Computed values

According to SevenNet-l3i5 (machine-learned potential), SrOs2O6 (space group #162) (remark: without LO-TO splitting) has a highest zone-center phonon frequency of 630 cm-1.

At the r²SCAN+D3(BJ) level, YAP (YAlO3) shows a lowest optical phonon at the zone centre (negative if imaginary) of 132.4 cm⁻¹, a mean electronic relative permittivity of 3.846 and a long-wavelength refractive index (mean over directions) of 1.961. In experiments on it, the electronic permittivity is 3.625 (orthorhombic distorted perovskite (Pbnm), single crystal, along b, 300 K, spectroscopic ellipsometry) and the refractive index is 1.938 (orthorhombic, single crystal, at 589 nm, birefringent).

According to PET-OMAD-S (machine-learned potential), Pt10SnGe (space group #2) has a formation energy of -0.19 eV/atom.

At the DFT-PBEsol level, Al5N2P2As (space group Imm2) shows a volume of 16.0 Å³/atom.

According to DFT-r2SCAN, Ga4AsPSb2 (space group #82) has a formation energy of -0.34 eV/atom.

At the DFT-r2SCAN level, Mg3BN3 (space group #176) shows a volume of 10.0 Å³/atom. In the lab, Mg3BN3 (P63/mmc) shows a volume of 12.46 Å³/atom (diffraction).

At the N12 level, Hg2SSe (space group #122) shows a formation energy of -0.13 eV/atom.

According to DFT-PBEsol, Co2TiAl (space group #123) has a formation energy of -0.57 eV/atom. Measurements on Co2TiAl (Fm-3m) find a formation enthalpy of -220 kJ/mol (powder, 298 K, high-temperature direct synthesis calorimetry).